Simulation summary

OFR2 run on ReIr3 (P63/mmc) finished: calculated E_gap = 0.0 eV
HSE run on Sc3CoNiPt (I4/mmm) finished: calculated E_gap = 0.0 eV
HSE run on BiInO3 (Cm) finished: calculated E_gap = 3.8 eV
HSE06+D3(BJ) run on FeS (P4/nmm), +2% uniaxial strain parallel to [100] finished: calculated E_gap = 0.0 eV; vs expt.: FeS (P-62c): band gap = 0.1 eV (p-type)
HSE03+SOC run on HfAg (Pmma) finished: calculated E_gap = 0.0 eV
HSE run on Cu2ZnBr4 (P-42m), under 4.5 GPa pressure finished: calculated E_gap = 2.9 eV
PBE0 run on pyrite-type RuS2 (Pa-3), at 6 GPa finished: calculated E_gap = 2.5 eV; vs expt.: RuS2 (Pa-3) at ambient pressure: band gap = 1.3 eV (single crystal, optical)
evGW0@r2SCAN run on PdCaF6 (R-3) finished: calculated E_gap = 6.8 eV
r2SCAN+rVV10+SOC run on Zr2Ir3Al2 (R-3m) finished: calculated E_gap = 0.0 eV
GGA-PBEsol run on IrAgCu2 (P2/m) finished: calculated E_gap = 0.0 eV
HSE run on CdTlF6 (R-3) finished: calculated E_gap = 0.0 eV
GGA-PBEsol run on Ba2ZnAl (R3m) finished: calculated E_gap = 0.0 eV